Li6UO6 (R-3m): calculated and measured properties

Volume. Calculations give 11.73 Å³/atom with PET-OMat-S (machine-learned potential), 11.95 Å³/atom with MACE-MPA-0 (machine-learned potential), 11.74 Å³/atom with BEEF-vdW, 11.34 Å³/atom with HSE, 11.43 Å³/atom with r²SCAN, 11.41 Å³/atom with PBEsol+U+SOC, 11.47 Å³/atom with PET-MAD-S 1.6 (machine-learned potential), 11.4 Å³/atom with GGA-PBEsol, 11.34 Å³/atom with r2SCAN+D4 and 11.41 Å³/atom with r2SCAN+SOC. In the lab it is 11.35 Å³/atom (diffraction).

Lattice constant c. Calculations give 7.359 Å with GGA-PBEsol, 7.353 Å with r²SCAN and 7.338 Å with HSE. Measurements give 7.352 Å (diffraction).

Lattice constant a. Calculations give 8.342 Å with HSE, 8.352 Å with GGA-PBEsol and 8.368 Å with r²SCAN. Measurements give 8.338 Å (diffraction).